| Formula | Space group | Case | Theory | Computed Eg (direct) [eV] | experiment |
|---|---|---|---|---|---|
| hafnium zirconate | Cmmm | - | WC | 3.525 | - |
| GeN8Si5 | Pm | +1.5% biaxial strain in the (001) plane | HSE06@PBE | 5.463 | - |
| F4MgZn | Cmmm | +0.8% uniaxial strain along [010] | DFT-PBE | 5.120 | - |
| gallium monoarsenide | F-43m | on the lattice of GaP | PBEsol+D3(BJ) | 1.276 | unstrained GaAs (F-43m): band gap 1.42 eV (300 K, bulk) |
| Sc2InGaO6 | P-3m1 | - | DFT-HSE06 | 3.560 | - |
| Cd2Mg3S3Se3Zn | Cm | +3% uniaxial strain along [010] | HSE06@PBE | 2.529 | - |
| BCT-zinc monoxide | - | +1% biaxial strain in the (001) plane | DFT-PBE | 0.693 | unstrained ZnO (hexagonal, P63mc): band gap 3.3 eV |
| O5TaV | Pnma | -1.2% biaxial strain in the (001) plane | BLYP | 2.158 | - |
| InGa3O6 | Cm | -2% biaxial strain in the (010) plane | B3LYP | 3.827 | In0.5Ga1.5O3 (alloy, monoclinic beta-Ga2O3 type (dominant), C2/m): band gap 4.55 eV (film) |
| 2H-carborundum | P6_3mc | - | DFT-HSE06 | 5.119 | SiC (cubic, F-43m): smallest direct gap 6.0 eV (300 K) |
| BaCaO6Zr2 | P4/mmm | - | mBJ | 4.593 | - |
| tellurium(I) iodide | - | two-dimensional crystal, +0.75% biaxial strain in its plane | PBE+D3 | 0.748 | - |